Calculations on intermetallic Ca$_{8}$Zn$_{3}$Ag (space group P422) with AM05 yield a cell volume per atom of 30 A^3/atom.

Measurements on CdSO4 (Pmn21) find a volume of 12.12 Å³/atom (diffraction). With PET-MAD-S 1.6+D3(BJ) (machine-learned potential), we obtain for α-CdSO4 (space group Pmn21) a cell volume per atom of 12 A^3/atom.

Calculations on Au$_{2}$Ga$_{2}$HfIr$_{2}$Ti (space group P$\bar{4}$m2) with DFT (r2SCAN) yield a cell volume per atom of 16 A^3/atom.

Calculations on MoRu2Ni (space group P-6m2) (at 6 GPa) with HSEsol yield a cell volume per atom of 13 A^3/atom.

Calculations on intermetallic TaMoW$_{2}$ (space group Fm$\bar{3}$m) with DFT (r2SCAN) yield a cell volume per atom of 16 A^3/atom.

With DFT (r2SCAN), we obtain for CdTl4Sb4Se (space group R3m) a cell volume per atom of 36 A^3/atom.

With DFT (r2SCAN), we obtain for chalcopyrite As$_{2}$CdSi (space group I$\bar{4}$2d) a cell volume per atom of 24 A^3/atom.

With DFT (r2SCAN), we obtain for F$_{5}$K$_{2}$P (space group I4mm) a cell volume per atom of 16 A^3/atom.

Calculations on La3YLu2Se3S3 (space group Cm) with PET-MAD-S 1.6 (machine-learned potential) yield a cell volume per atom of 24 A^3/atom.

With DFT (PBEsol), we obtain for intermetallic Ca$_{2}$NiPd (space group Immm) a cell volume per atom of 20 A^3/atom.

Experiment gives EuC2 (C2/c) a volume of 18.70 Å³/atom (298 K, diffraction). Calculations on EuC$_{2}$ (europium carbide) (space group I4/mmm) with HSE12 yield a cell volume per atom of 19 A^3/atom.

Calculations on Na2Au2Se3S (space group Amm2) with PET-OMat-S (machine-learned potential) yield a cell volume per atom of 25 A^3/atom.

Calculations on As$_{2}$GaIn$_{4}$P$_{3}$ (space group R3m) (+1.5% [11$\bar{2}$0] uniaxial strain) with MACE-MPA-0 (machine-learned potential) yield a cell volume per atom of 27 A^3/atom.

Calculations on intermetallic V$_{2}$Rh$_{3}$ (space group Immm) (pressurized to 4 GPa) with DFT (PBEsol) yield a cell volume per atom of 13 A^3/atom.

With DFT (PBEsol), we obtain for KGaSe3 (space group Cmc21) a cell volume per atom of 27 A^3/atom.

Calculations on Ag3SbTe4 (space group I-42m) with r2SCAN+D3(BJ) yield a cell volume per atom of 33 A^3/atom.

Calculations on intermetallic VWAgPt (space group Pmmm) with DFT (PBEsol) yield a cell volume per atom of 15 A^3/atom.

Calculations on Rh$_{3}$Sb (space group Pm$\bar{3}$m) with sX-LDA yield a cell volume per atom of 14 A^3/atom.

With DFT (PBEsol), we obtain for intermetallic Ta$_{4}$NbW (space group C2/m) a cell volume per atom of 17 A^3/atom.

Experiment gives BaSnO3 (Pm-3m) a volume of 13.87 Å³/atom (diffraction). Calculations on BaSnO$_{3}$ (barium tin oxide) (space group Cmcm) with DFT (PBEsol) yield a cell volume per atom of 14 A^3/atom.

As measured, unstrained MoIr (Pmma) has a volume of 14.64 Å³/atom (diffraction). With DFT (PBEsol), we obtain for B19 MoIr (space group Pmma) (-2% biaxial strain in the (001) plane) a cell volume per atom of 14 A^3/atom.

With DFT (PBEsol), we obtain for Cd$_{3}$Ga$_{3}$SSb$_{3}$Se$_{2}$ (space group Cm) (remark: doubtful: it relaxed to a cell whose proportions differ from the given one's by over 8%) a cell volume per atom of 28 A^3/atom.

With r2SCAN-L, we obtain for intermetallic MgLaCu$_{2}$ (space group Fm$\bar{3}$m) (+3.6% equibiaxial strain in (111)) a cell volume per atom of 21 A^3/atom.

With DFT (PBEsol), we obtain for intermetallic Ti$_{3}$W (space group Pm$\bar{3}$n) a cell volume per atom of 16 A^3/atom.